At the r²SCAN+rVV10 level, the neutral Ag vacancy (V(Ag)) in tetragonal AgInSe2 (Ag-rich) shows an energy of formation of 0.6 eV.
According to r²SCAN+rVV10, MgAlTe2I (#122) has a mass density of 4.23 g/cm3, an E_compound − E_competing phases of 36 meV atom⁻¹ and a cohesive energy of 3.22 eV atom⁻¹.
At the r²SCANh level, Ag16Cd8SnGe8S31 (P1) shows a volume of 23 A^3/atom.
According to DFT (r2SCAN), the (001) surface of Sn4Nb8W5O39 (P4) has a γ_surf of 0.7 J m⁻².
At the DFT (r2SCAN) level, Sm2ScAu3Sb4 (#122) shows a volume of 24 A^3/atom.
At the the study of doping limits (r²SCAN+rVV10, against HSE06's band edges) level, RbScTe2 (P63/mmc) shows an n-type pinning energy below the CBM of -0.63 eV and a p-type pinning energy relative to the VBM of -0.77 eV.
According to DFT (r2SCAN), AlB2P3 (#9) has a mass density of 2.73 g/cm3, an E_compound − E_competing phases of 197 meV atom⁻¹ and a cohesive energy of 4.73 eV atom⁻¹.
At the HSE06+D3 level, O3-CoO2 shows a net magnetization of 0.0 μB per atom.
At the r²SCAN+rVV10 level, GeSi7 (#199) shows a calculated band gap of 0.7 eV.
According to hybrid DFT (HSE06), MnTiN2 (Pna21) has a net magnetization of 0.0 μB per atom.
According to r²SCAN+U, Al3VO6 (#13) has a B0 of 246 GPa.
According to r²SCAN+rVV10, for its lowest face, Ta7Se2S (#8) has a surface formation energy per unit area of 0.30 J m⁻² and a work function of 4.09 eV.
According to DFT (r2SCAN), ScZrBS2 (#156) has a formation energy from the elements of -1.0 eV atom⁻¹.
At the DFT (r2SCAN) level, a neutral Pd vacancy in PdSn2 (I41/acd) shows a net magnetic moment of the vacancy supercell relative to the pristine supercell of 0.00 μB.
At the r²SCAN+rVV10 level, Mg2Sn3Se8 (#198) shows a shear modulus μ of 21 GPa and a Young's modulus of elasticity of 54 GPa.
According to DFT (r2SCAN), InAlP2 (#122) has a mass density of 3.69 g/cm3 and a cohesive energy of 3.75 eV atom⁻¹.
At the DFT (r2SCAN) level, Sr3Ca3CuNi4O15 (P1) (remark: the magnetic order is undecided) shows a maximum local moment m_max of 0.80 μB, a μ0M of 0.04 T and an energy gain of the FM state over the most stable alternative spin configuration of 0.0 meV per magnetic atom.
According to hybrid DFT (HSE06), BaSrSn2S4 (Pc) has a calculated band gap of 2.1 eV.
At the r²SCAN+rVV10 level, the (102) surface of In4AsP3 (#121) shows a γ_surf of 0.8 J m⁻².
At the DFT (r2SCAN) level, the (010) surface of Mn5Ga2N (#65) shows a work function Φ of 3.7 eV.
At the r²SCAN+U level, LiTa(BO3)2 (R-3) shows a formation energy from the elements of -2.8 eV atom⁻¹.
According to DFT (r2SCAN), Sr3ZrGe2O9 (#164) has a shear modulus μ of 116 GPa and a Young's modulus of elasticity of 286 GPa.
At the hybrid DFT (HSE06) level, La2AlVO6 (#12) shows a net magnetization of 0.0 μB per atom.
When Cu2GeS3 (Cc) is measured, the band gap is 1.59 eV (exciton photoluminescence). According to an optimally tuned hybrid with spin-orbit coupling, monoclinic Cu2GeS3 has a calculated band gap of 1.2 eV.
At the DFT (r2SCAN) level, the neutral O vacancy (V(O)) in Ca2PbSnSi2O10 (#2) (O-rich) shows an energy of formation of 1.5 eV.
According to DFT (r2SCAN), V12WN3 (#148) has a shear modulus μ of 84 GPa and a Young's modulus of elasticity of 224 GPa.
At the hybrid DFT (HSE06) level, ZnV2O6 (#12) shows a formation energy from the elements of -2.2 eV atom⁻¹.
At the r²SCAN+rVV10 level, PbIn2S4 (Pnma) shows a B0 of 69 GPa.
At the DFT (r2SCAN) level, CaO2 (Pa-3) shows a conduction-band density of states effective mass of 19.88 mₑ, a m*_DOS,h of 8.48 mₑ, a minimum interband spacing to the next-higher band over near-edge electron states of 0.00 eV, an effective electron mass mn* in the direction of lowest mass of 4.66 mₑ, a heaviest principal electron mass of 4.66 mₑ and a splitting between the spin-up and spin-down conduction band minima of 0.00 eV.
At the PBEsol against the same mixture relaxed again level, Sc4V6C9 (Cm) (compare: mixture) shows an energy above the competing phase assemblage at the GGA-PBEsol level of 81 meV atom⁻¹.
At the DFT (r2SCAN) level, HfTa3Ge4Sb3Te (#99) shows a mass density of 10.61 g/cm3, an E_compound − E_competing phases of 51 meV atom⁻¹, a cohesive energy of 4.95 eV atom⁻¹ and an electronic density of states at the Fermi level N(EF) of 0.30 per eV per atom.
At the DFT (r2SCAN) level, Li3Nb6O11 (P-3m1) shows a volume of 12 A^3/atom.